Simulation summary

Q: What does r²SCAN+rVV10 give for SmSI-type hafnium nitride chloride?
A: The V/N is 17 Å³ per atom.

Q: What does DFT (r2SCAN) give for La2ReH6 (Fm-3m)?
A: The V/N is 12 Å³ per atom.

Task: estimate the r²SCAN+U+rVV10 result for MgMo3F20 (P-3).
Answer: V/N 13 Å³ per atom

Task: estimate the hybrid DFT (HSE06) result for Ta2O5 (tantalum pentoxide) (Pm-3m).
Answer: V/N 32 Å³ per atom
As measured, Ta2O5 (Pmmm) has a volume of 12.73 Å³/atom (diffraction).

Task: estimate the DFT (r2SCAN) result for L10 PdAg.
Answer: V/N 16 Å³ per atom

Q: What does DFT (r2SCAN) give for Al (P4132)?
A: The V/N is 16 Å³ per atom.
As measured, Al (Fm-3m) has a volume of 16.60 Å³/atom (diffraction).

Task: estimate the r²SCAN+rVV10 result for Sr3In2O5Cl2 (Cmc21).
Answer: V/N 17 Å³ per atom

Task: estimate the r²SCAN+U+rVV10 result for MoO3 (molybdenum trioxide) (P21/c).
Answer: V/N 13 Å³ per atom
When MoO3 (Pnma) is measured, the volume is 12.69 Å³/atom (diffraction).

Q: What does r²SCAN+rVV10 give for TaNb3Pt4In3Ga (I222)?
A: The V/N is 20 Å³ per atom.

Task: estimate the r²SCANh result for Sr32Ge7RuN32 (C2).
Answer: V/N 18 Å³ per atom

Task: estimate the r²SCAN+rVV10 result for Ba2MgSe3 (Pnma).
Answer: V/N 31 Å³ per atom

Task: estimate the DFT (r2SCAN) result for Mn2Co5Ir13 (Cm).
Answer: V/N 13 Å³ per atom

Q: What does DFT (r2SCAN) give for Y3Zr2PbSn2 (Cmcm)?
A: The V/N is 26 Å³ per atom.

Q: What does hybrid DFT (HSE06) give for CuVO3 (C2/m)?
A: The V/N is 14 Å³ per atom.

Q: What does r²SCAN+rVV10 give for Nd2As3Se (P21/m)?
A: The V/N is 24 Å³ per atom.

Q: What does DFT (r2SCAN) give for VSbO4 (vanadium antimonate) (I41/amd)?
A: The V/N is 14 Å³ per atom.